formula; space group; case; functional; remark; result
triclinic NbS₂Se; P1̄; -; r2SCAN+rVV10; -; bulk modulus B 46 GPa
rhombohedral Gd₁₃O₂₄Sc₃; R3̄; site: Gd1; an estimate of Ce³⁺'s light (PBEsol ΔSCF and a learned potential's force constants, scaled to measurement); -; estimated Eem (Ce³⁺, 5d→4f) 1.80 eV
hexagonal Ge₆LiMn₆; P6/mmm; -; r2SCAN; the magnetic order is undecided; "maximum local magnetic moment 2.53 Bohr magnetons; μ0M 0.90 T; abs((N_↑ − N_↓)/(N_↑ + N_↓)) at EF 31 %; energetic preference for ferromagnetism over the lowest-lying alternative ordering 1 meV per magnetic atom"
monoclinic Cs₅PtRbTe₂; Pm; -; DD-r2SCANH with spin-orbit coupling; -; bandgap difference (lowest direct − fundamental, DD-r2SCANH) 0.00 eV
monoclinic As₂Ca₄CsNaSi; P2/m; -; r2SCAN; -; "calculated density 2.66 g/cc; cohesive energy per atom 3.11 eV per atom"
cristobalite-type BAsO4; I-4; -; HSE06; -; calculated band gap 6.88 eV
GdAlTiO5; P-1; -; r2SCAN+U; -; mean atomic volume 11.7 A^3/atom
VF4; P21/c; -; r2SCAN+U+rVV10; -; "modulus of rigidity (G) 24 GPa; modulus of elasticity in tension 57 GPa"
tetragonal Al₂TiW; I4/mmm; (112) facet; r2SCAN; -; work function 4.57 eV
Mo2Au2CO2; R-3m; (0001) surface; r2SCAN; -; work function 7.48 eV
Ta3AuC2Sb; P21/m; -; PBEsol; -; net spin moment 0.00 μB/atom
tetragonal AsIn₂Sb; P4₁2₁2; (100) facet; r2SCAN+rVV10; -; IP 5.05 eV
tetragonal Cs₂Te₂Zn; P4₂/mcm; -; r2SCAN+rVV10; -; "calculated density 4.69 g/cc; decomposition energy ΔEd (compound minus competing phases) 31 meV per atom; cohesive energy per atom 2.70 eV per atom"
orthorhombic N₄O₄Si₅; Pmc2₁; -; PBEsol; -; bulk modulus B 144 GPa
SiB6CP6; R3m; -; r2SCAN+rVV10; -; "calculated density 3.00 g/cc; decomposition energy ΔEd (compound minus competing phases) 39 meV per atom; cohesive energy per atom 5.55 eV per atom"
monoclinic LuO₄Y; Cm; (201) facet; r2SCAN; -; surface energy 1.13 J/m2